Simulation summary

alumina trihydrate (Al(OH)3) (space group Cc); r2SCAN+rVV10; theoretical smallest direct gap 6.36 eV
LBO (LiB3O5) (space group Pna21); DFT-HSE06; theoretical smallest direct gap 8.32 eV; calculated density 2.47 g/cm³; energy relative to competing phases 2 meV per atom [lab value: band gap = 7.75 eV (298 K, direct), density = 2.47 g/cm³ (single crystal, X-ray density, X-ray diffraction)]
TlTaCl6 (space group F-43m); DFT-PBE; theoretical smallest direct gap 2.71 eV
LiBO2 (space group P21); r2SCANh; theoretical smallest direct gap 6.93 eV [lab value: LiBO2 (P21/c): optical gap = 7.56 eV (vacuum-UV transmission cutoff)]
KRa2Nb3O10 (space group Cmc21); DFT-HSE06; theoretical smallest direct gap 4.46 eV; theoretical band-gap energy (incl. SOC) 3.77 eV; calculated density 6.11 g/cm³; energy relative to competing phases 13 meV per atom
elpasolite Rb2KYF6 (space group Fm-3m); DFT-HSE06; theoretical smallest direct gap 8.13 eV; calculated density 3.31 g/cm³; energy relative to competing phases 31 meV per atom
Li3Lu2Cl9 (space group P1); DFT-HSE06; theoretical smallest direct gap 6.48 eV
LaAgSnSe3 (space group P3m1); DFT-HSE06; theoretical smallest direct gap 1.94 eV
trisilicon tetranitride (Si3N4) (space group P-43m); DFT-HSE06; theoretical smallest direct gap 4.30 eV [lab value: Si3N4 (Fd-3m): band gap = 4.85 eV (powder, soft X-ray emission and absorption)]
CsCuTe4 (space group P21/c); DFT-HSE06; theoretical smallest direct gap 1.10 eV
RbAlC4 (space group P6222); DFT-HSE06; theoretical smallest direct gap 5.27 eV
LiSiBO4 (space group R3); DFT-r2SCAN; theoretical smallest direct gap 7.09 eV